Simulation summary

According to PET-OMAD-S (machine-learned potential), GaScN$_{2}$ (Fd$\bar{3}$m, #227) has a volume of 10.3 Å³ per atom. At the r²SCAN+D3(BJ) level, neutral tellurium on the antimony site (site 1 of 4) in a sheet of Sb$_{4}$S$_{3}$SeTe$_{2}$ (vs. pure elements, 20 atoms/cell) (remark: doubtful: it includes the strain energy of another functional's geometry) shows a defect formation energy of 1.37 eV. According to GGA-PBEsol, a (0001) surface slab of Rh$_{3}$Si$_{2}$ (thickness: approx. 10 Å) has a work function of 4.64 eV. At the MACE-MPA-0 (machine-learned potential) level, Ag3Pd (Pm-3m) shows an energy of mixing from Ag and Pd in the Fm-3m structure of -60.02 meV/atom. According to GGA-PBEsol, the (11$\bar{2}$0) surface plane of AlInNSb (P3m1, #156) (3.9 Å thin film) has an electron affinity of 3.64 eV. According to GGA-PBE, B$_{6}$PN$_{5}$ (P31m, #157) has a hole mass (harmonic mean over directions) of 0.659 m_e and an energy of mixing from BN and BP in the P63mc structure of 309.4 meV/atom. At the PET-OMat-S (machine-learned potential) level, NbTaN (P4/nmm, #129) shows a shear modulus (Hill average) of 81.57 GPa, a Young's modulus (Hill average) of 220.5 GPa, an elastic constant C11 of 372.2 GPa, an elastic constant C12 of 196.7 GPa, an elastic constant C13 of 201.9 GPa and an elastic constant C33 of 300.8 GPa. According to GGA-PBEsol, gallium at the silicon position (site 1 of 2) in NbTaSi$_{2}$C$_{4}$ (P3m1, #156) (1 in every 8 substituted) has a lattice constant a of 3.229 Å, a lattice constant c of 10.90 Å, a mean distance from the doped site to its 4 nearest neighbours of 2.048 Å and a change in volume per atom of 1.086 %. According to GGA-PBE, Ga$_{4}$In$_{2}$As$_{5}$N (Cm, #8) (remark: doubtful: the cell and its end members may not have kept one structure) has an energy of mixing from InGa2N3 and InGa2As3 in the Cmc21 structure of 122.6 meV/atom. According to GGA-PBEsol, tellurium at the selenium position in a sheet of GaSe (1 in every 18 substituted) (remark: doubtful) has a substitution energy of 0.59 eV. According to GGA-PBEsol, a neutral antimony vacancy in Pa$_{3}$Sb$_{4}$ (I$\bar{4}$3d, #220) (28-atom supercell, Sb-rich conditions) has a defect formation energy of 3.09 eV. At the GGA-PBEsol level, a neutral tellurium vacancy (next to 1 Bi and 2 Sb) in a sheet of BiSbTe$_{3}$ (20-atom host supercell) (remark: doubtful) shows an ionization potential of 4.67 eV. According to LAK, magnesium at the copper position in CuLaOS (Cmme, #67) (25% Mg doping, +0.5% biaxial strain in the (110) plane) (remark: doubtful) has a net spin moment of the cell of 0.460 μB and a largest spin moment on one atom of 0.032 μB. According to GGA-PBEsol, Ni substituting for Al in MgZnAl4S8 (I-4m2) (1 in 8) has a substitution energy of 2.56 eV. At the GGA-PBEsol level, the (11$\bar{2}$0) surface plane of GaIn$_{3}$P$_{4}$ (R3m, #160) (8.2 Å thin film) shows a computed smallest direct gap of 1.406 eV. When In0.75Ga0.25P (P63mc) is measured, the band gap is 1.6 eV (nanostructure, 10 K, photoluminescence assigned to band-to-band emission). At the PBE+SOC level, a (001) surface slab of Te (thickness: approx. 10 Å) shows a computed band gap of 0.00 eV. At the HSE06@PBE level, Na$_{2}$GeO$_{3}$ (Cm, #8) shows a computed widest gap near the Fermi level of 4.849 eV and a computed gap between filled and empty levels of 4.849 eV. At the SevenNet-0 (machine-learned potential) level, Sn$_{2}$ScKO$_{6}$ (Pmm2, #25) shows an energy of formation of -2.02 eV per atom. According to GGA-PBEsol, P substituting for Ge (next to 1 Pb and 3 Si) in PbSiGe2 (R3m) (1 in 14) has a density of states within about 0.4 eV of the Fermi level of 0.250 states/eV per atom. According to PBEsol+D3(BJ), AlGa$_{2}$PAs$_{2}$ (Cm, #8) has a computed band gap of 1.29 eV. According to GGA-PBE, W$_{2}$MoGeSi$_{5}$ (Cm, #8) has a volume of 14.1 Å³ per atom. At the GGA-PBEsol level, PbPt (P6$_{3}$/mmc, #194) shows an energy of formation of -0.23 eV per atom. When it is measured, the formation enthalpy is -0.36 eV per atom (give or take 0.034, by direct synthesis calorimetry). According to LDA, a nanosheet of O1-CoO$_{2}$ (P$\bar{3}$m1, #164) (3 ML) has a work function of 8.02 eV. At the PET-MAD-S 1.6 (machine-learned potential) level, the (111) surface of PdCd3 (Pm-3m) (9.6 Å film) shows a surface energy of 0.74 J/m².